| Formula | Symmetry | Case | Theory | Remark | Result | experiment |
|---|---|---|---|---|---|---|
| tetragonal AgIn₄ | I4/mmm | - | GGA-PBEsol | - | average DOS within approximately ±0.2 eV of the Fermi level 0.397 states/eV per atom | - |
| PdCoSi | P-62m | - | GGA-PBEsol | - | formation energy from the elements -0.6 eV/atom | - |
| trigonal In₃P₂As | P3m1 | - | LDA | - | formation energy from the elements -0.2 eV/atom | - |
| monoclinic HfZrN | Pm | - | r²SCAN | - | cell length a 5.385 Å; b-axis lattice constant 3.269 Å; unit-cell parameter c 10.70 Å; crystallographic density D_x 10.00 g/cm³; mean nearest-neighbour distance 2.237 Å; conventional-cell β 90.64 degrees | - |
| Al2AsSb | P-4m2 | -2% uniaxial strain along [110] | PET-MAD-S 1.6 (machine-learned potential) | - | lowest q = 0 optical phonon frequency ν_opt (minus sign if imaginary) 81.27 1/cm | - |
| AgCu7O4 | R-3m | - | PBE+D3(BJ) | - | average electron effective mass 1.10 m_e | - |
| trigonal InAlPBi | P3m1 | same cell size and shape as InAlPSb | PBE+D3 | - | average DOS within approximately ±0.2 eV of the Fermi level 0.259 states/eV per atom; mean magnitude of the group velocity on the Fermi surface 3.506 10⁵ m/s | - |
| hexagonal WTaSb₂ | P6̄m2 | - | GGA-PBE | - | volume per atom 21 Å³/atom | - |
| tetragonal Li₆SnWS₈ | P4̄2m | same cell size and shape as Li₆GeWS₈ | PET-MAD-S 1.6 (machine-learned potential) | - | G_VRH 3.73 GPa; E_VRH 10.05 GPa; elastic constant C11 28.00 GPa; elastic constant C12 2.98 GPa; elastic constant C13 1.70 GPa; elastic constant C33 29.09 GPa | - |
| monoclinic SiWO₅ | Pm | - | GLLB-SC | doubtful | m_h* (harmonic average over directions) 5.765 m_e | - |
| tetragonal BaSrNb₂O₆ | P4/mmm | (001) plane strained biaxially by -1.5% | MACE-MPA-0 (machine-learned potential) | - | volume per atom 14 Å³/atom | - |
| GaAlAs2 | Cm | - | TPSS | - | m_h* (harmonic average over directions) 0.177 m_e | - |
| InAl2GaS6 | R3 | +1.2% biaxial strain in the (11-20) plane | revPBE | - | m_h* (harmonic average over directions) 0.636 m_e | - |
| rhombohedral IrV₃O₆ | R3m | (0001) plane strained biaxially by -3% | PET-OMAD-S (machine-learned potential) | - | strain energy 19.98 meV/atom; average in-plane stress (tensile positive) -4.659 GPa | - |
| zeta phase FeZn₁₃ | - | (001) plane strained biaxially by +1% | r²SCAN | - | volume per atom 14 Å³/atom | unstrained FeZn13 (C2/m): volume 14.66 Å³/atom (293 K, diffraction) |
| monoclinic GaAl₂BN₄ | Pm | - | GGA-PBE | - | m_h* (harmonic average over directions) 0.679 m_e | - |
| SiGe | R-3m | -1.5% biaxial strain in the (11-20) plane | PBE0@PBE | - | computed E_g 1.4 eV | Si0.5Ge0.5 (alloy, amorphous): optical gap 1.45 eV (film, hydrogenated a-Si,Ge:H, about 50 at.% Ge, glow discharge, Tauc plot) |
| rhombohedral Al₂B₃N₅ | R3m | +1.5% strain applied along the [0001] axis | GGA-PBEsol | - | cell length a 2.778 Å; unit-cell parameter c 34.82 Å; crystallographic density D_x 3.349 g/cm³; mean nearest-neighbour distance 1.633 Å; shortest bond length from B to its first coordination sphere 1.534 Å; longest B bond length in the first coordination shell 1.692 Å | - |
| cubic RbCaF₃ | - | - | r²SCAN | - | crystallographic density D_x 3.418 g/cm³; mean nearest-neighbour distance 2.414 Å; cell length a 4.459 Å; average of the 12 shortest interatomic distances from the Rb site 3.153 Å | density 3.429 g/cm³ (cubic perovskite, 298 K, X-ray density), a = 4.45 Å (cubic perovskite) |
| orthorhombic CdInAlO₄ | Imma | (001) plane strained biaxially by +4.5% | SCAN | - | computed smallest direct gap 1.558 eV | - |
| PbSiO3 | Pm-3m | on the lattice of PbGeO3 | LDA | - | G_VRH 91.54 GPa; E_VRH 226.2 GPa; elastic constant C11 188.1 GPa; elastic constant C12 119.7 GPa; elastic constant C44 172.5 GPa | unstrained PbSiO3 (amorphous): Young's modulus 44.08 GPa |
| cubic TiPtSi | F4̄3m | - | optB88-vdW | - | formation energy from the elements -0.9 eV/atom | - |
| monoclinic Sb₆SeTe₈ | Cm | strained +1.2% in shear between [010] and [001] | PET-OMat-S+D3(BJ) (machine-learned potential) | - | strain energy 0.464 meV/atom; shear stress 0.398 GPa | - |
| monoclinic IrRhCo₂ | Cm | -1% strain applied along the [010] axis | PET-OMat-S (machine-learned potential) | - | volume per atom 12 Å³/atom | - |
| Au | Im-3m | - | GGA-PBE | - | volume per atom 18 Å³/atom | Au (Fm-3m): volume 16.88 Å³/atom (293 K, diffraction) |
| CoAg2Cu | R3m | -3% uniaxial strain along [0001] | TPSS | - | net magnetization 0.4 μB/atom | - |
| orthorhombic Ba₄MgZnAs₄ | I222 | -2.25% (001) biaxial strain, out-of-plane dimension fixed | GGA-PBE | - | average electron effective mass 0.34 m_e | - |
| α-MnAs | P6₃/mmc | - | GGA-PBEsol | - | average DOS within approximately ±0.2 eV of the Fermi level 0.676 states/eV per atom; mean magnitude of the group velocity on the Fermi surface 3.490 10⁵ m/s; spin polarisation near the Fermi level -18.60 %; largest on-site spin moment 2.909 μ_B | ordered moment 3.3 μB (for Mn, 4 K, neutron diffraction) |
| tetragonal SiO₂ | I4̄ | - | GGA-PBE | - | cell length a 8.839 Å; unit-cell parameter c 5.060 Å; crystallographic density D_x 2.019 g/cm³; mean nearest-neighbour distance 1.635 Å | SiO2 (amorphous): density 2.27 g/cm³ (300 K) |
| Li2Zn3Te4 | P-43m | -1.6% biaxial strain in the (111) plane | GLLB-SC | - | computed smallest direct gap 2.274 eV | - |
| monoclinic WZrSi₂O₈ | Pm | - | GGA-PBE | - | volume per atom 10 Å³/atom | - |
| monoclinic MgZnSiO₄ | C2/m | uniaxial strain ∥ [010]: -3%, transverse dimensions constant | GGA-PBE | - | average electron effective mass 0.37 m_e | - |